First-principles data

tetragonal YPd8 (I4/mmm, no. 139)
functional: r²SCAN
total magnetic moment per atom: 0.00 Bohr magnetons per atom

PrLuO3 perovskite
functional: r²SCAN
formation energy from the elements: -3.71 eV atom⁻¹

tetragonal double perovskite Sr2GaSbO6
functional: HSEsol
calculated smallest direct gap: 3.55 eV
calculated Eg (with SOC): 3.55 eV
ρ: 6.48 g/cc
formation energy ΔEcp relative to the most competing phases: -16 meV/atom
measured: band gap = 3.83 eV (B-site ordered tetragonal double perovskite, powder, 300 K, diffuse reflectance), density = 6.22 g/cm³ (tetragonal)

orthorhombic CuMgInTe3(031) (C2221, no. 20)
functional: r2SCAN+rVV10
surface energy: 0.52 J m⁻²

Na3GeTe3 (P21/c), (010) surface
functional: r2SCAN+rVV10
ionization energy: 4.64 eV

trigonal MnIn36Te18Se17 (P3m1, no. 156)
functional: r2SCAN+rVV10
shear modulus of elasticity: 16 GPa
Young's modulus: 39 GPa

orthorhombic HfZr2N4 (Pnma, no. 62)
functional: r²SCAN
ρ: 8.16 g/cc
formation energy ΔEcp relative to the most competing phases: 16 meV/atom
E_coh: 7.09 eV atom⁻¹

Hf24InSi15 (Imm2), (010) surface
functional: r²SCAN
surface energy: 2.42 J m⁻²

tetragonal ScZr2Si2(001) (P4/mbm, no. 127)
functional: r²SCAN
surface energy: 2.09 J m⁻²

hexagonal InN, nonmagnetic calculation
functional: r²SCAN
formation energy from the elements: -0.10 eV atom⁻¹
measured: InN (P63mc): formation enthalpy = -4.2 kcal/mol (298 K)

hexagonal Hf3Te4(10-10) (P63/m, no. 176)
functional: r²SCAN
surface energy: 0.56 J m⁻²

orthorhombic Sb2SeS2 (Pnma, no. 62)
functional: r2SCAN+rVV10
total magnetic moment per atom: 0.00 Bohr magnetons per atom

monoclinic CuIn5Te8 (C2, no. 5)
functional: r²SCAN
formation energy from the elements: -0.44 eV atom⁻¹

4H-GaSe, Pd atom occupying a Ga lattice site (PdGa)
functional: r2SCAN+rVV10, against HSE06's band edges
acceptor ionisation energy (EA − EV): 0.35 eV
depth of the defect's deepest level from the nearer band edge: 0.49 eV

orthorhombic LuGaO3(121)
functional: r²SCAN
remark: on (121), O next to Ga and Lu, H to O
H2O dissociated-state energy with the fragments next to each other (r2SCAN meta-GGA): -1.55 eV

cubic Ta2MoOs (Fm-3m, no. 225)
functional: r²SCAN
formation energy from the elements: -0.45 eV atom⁻¹

B1 AlN(100)
functional: r²SCAN
ionization energy: 4.86 eV
measured: AlN (P63mc): ionisation energy = 9.5 eV (air-exposed epitaxial film, unchanged after sputter and anneal, synchrotron ARUPS)

orthorhombic CaCl2 (Pnnm)
functional: r²SCAN
shear modulus of elasticity: 14 GPa
Young's modulus: 34 GPa

Ba12Sr4PtTi15O48 (Cm)
functional: r2SCANh
total magnetic moment per atom: 0.00 Bohr magnetons per atom

MgRuSb (P4/nmm)
functional: r2SCAN+rVV10
shear modulus of elasticity: 43 GPa
Young's modulus: 113 GPa

Ag2ZnSiTe2Se2 (C2), neutral Zn vacancy
functional: r2SCAN+rVV10
change in net magnetic moment per vacancy: 0.00 μ_B

hcp Tc(10-10)
functional: r²SCAN
work function φ: 4.48 eV
measured: Tc (P63/mmc): work function = 4.58 eV (polycrystal)

B2 MgRh
functional: r²SCAN
cell volume per atom: 14.7 Å³/atom
measured: volume = 14.88 Å³/atom (diffraction)

SrCaTi2O6 (Cmcm), (101) surface
functional: r²SCAN
ionization energy: 6.59 eV